Computed values

Within r²SCAN, ScAl3N4 (Amm2) is found to have a static dielectric constant of 9.4. In experiments on Al0.75Sc0.25N (wurtzite, P63mc), the static permittivity is 12.5 (film, along c, impedance spectroscopy).
Within r²SCAN, Li3MgZrNb3W4O24 (R3) is found to have a static dielectric constant of 33.9.
Within r2SCAN+D4, Te2SeO7 (Pmn21) is found to have a static dielectric constant of 14.1.
Within r²SCAN, Nb2Mo4O17 (P-1) is found to have a static dielectric constant of 30.0.